Computed values

When InSb (F-43m) is measured, the band gap is 0.18 eV (cubic, 300 K).
Q: What does LC-ωPBE give for zinc-blende InSb in F-43m (on the r2SCAN+rVV10 structure)?
A: The calculated band gap is 4.41 eV.

In the lab, K3YF6 (P21/c) shows a = 6.338, b = 6.543 Å (single crystal, single-crystal X-ray diffraction, on the paper's own axes).
Task: estimate the r²SCAN result for monoclinic potassium hexafluoroyttrate.
Answer: lattice constant a 6.291 Å, lattice constant b 6.570 Å, lattice constant c 10.805 Å and cell angle β 124.17 degrees